Crystal  Space group  System  Method  Remark  Computed band gap [eV]  experiment
Cd2HgSSe2  Imm2  (100) surface, 6.4 Å film  DFT-PBEsol  -  1.17  -
MgZnO2  I4_1/amd  -  PBE0@PBE  -  4.50  Mg0.5Zn0.5O (alloy): band gap = 4.5 eV (film, metastable solid solution)
α-GeS  -  -  rev-vdW-DF2  -  1.08  band gap = 1.7 eV (approximate value)
MoSSe  P-3m1  2D sheet, 3L  HSE03  -  1.11  MoSSe (P3m1): band gap = 1.96 eV (film, 1 layer, 13 K, scanning tunnelling spectroscopy)
IrSi  P213  (001) surface, 4.7 Å film  hybrid DFT (HSE06)  doubtful: the step to a band edge, which was taken from another method's bands, may not hold here  0.45  -
Ga2Al2PNSb2  P2  -  HSE03  -  0.00  -
BaSrZnAs2  P3m1  (11-20) surface, 8.7 Å film  PBE+D3(BJ)  -  0.91  -
NbBi  I41md  (110) surface, 5.5 Å film  DFT-PBE  -  0.00  -